crystal, space group, case, measured, method, mean atomic volume [Å³ per atom]
Ag1 Li1 S1, "F-43m, cubic", -, -, GGA-PBEsol, 17
Cu2ScAlO4, C2/m, -, -, PBEsol+U, 11
Ba1 O6 Sr1 Zr2, "P4/mmm, tetragonal", under 1.5 GPa pressure, -, GGA-PBEsol, 14
Al1 La1 O6 Y2, "P3m1, trigonal", -, -, GGA-PBEsol, 13
Mo1 S3 Te1 W1, "P3m1, trigonal", biaxially strained by +1.5% in the (0001) plane, -, PET-OMat-S+D3(BJ) (machine-learned potential), 19
RhPd, P4/mmm, -, -, MACE-MPA-0 (machine-learned potential), 15
As1 Li5 O1, "F-43m, cubic", -, -, GGA-PBEsol, 15
ordered Sn0.5Ge0.5N, "Ima2, orthorhombic", -, -, GGA-PBEsol, 14
lanthanum yttrium oxide, "P-3m1, trigonal", biaxially strained by +0.8% in the (0001) plane, -, PET-OMAD-S (machine-learned potential), 15
B2 Co1 Ni1, "Pmn2_1, orthorhombic", -, -, PET-OMat-S (machine-learned potential), 8
vanadium diarsenide, "P6_222, hexagonal", -, -, GGA-PBEsol, 15
Al3 Ga3 In2 N8, "Pm, monoclinic", -, -, PET-OMat-S (machine-learned potential), 12
Co3 Er2 Ge5, "C2/c, monoclinic", -, -, GGA-PBE, 16
Cr1 N3 Sr3, "P6_3/m, hexagonal", -, -, vdW-DF-cx, 19
copper gallium oxide, "Cmc2_1, orthorhombic", under 2.5 GPa pressure, CuGaO2 (R-3m) at ambient pressure: volume = 11.32 Å³/atom (diffraction), GGA-PBEsol, 11
ordered Sn0.5Si0.125Ge0.375, "P3m1, trigonal", -, -, PET-MAD-S 1.6 (machine-learned potential), 29